GW (G0W0 from PBE) gives Ge2 S1 Se1 in P21/m (+3.6% biaxial strain in the (001) plane) a calculated Eg^dir of 1.527 eV. Experiment gives unstrained Ge2 S1 Se1 (alloy, Pnma) a smallest direct gap of 1.38 eV (polarised absorption and photoreflectance).
DFT (LDA) gives Cd2 Mn2 Se1 Te3 in Cm (+4.5% biaxial strain in the (001) plane, other dimensions held) a largest single-site spin moment (m_max) of 4.783 μB.
PBE0@PBE predicts that Cd2SeS in P-4m2 (+1% uniaxial strain along [100]) has a calculated band-gap energy of 2.34 eV.
DFT-PBEsol gives N4 Sn3 in I-43d an electron band mass of 0.09 m_e.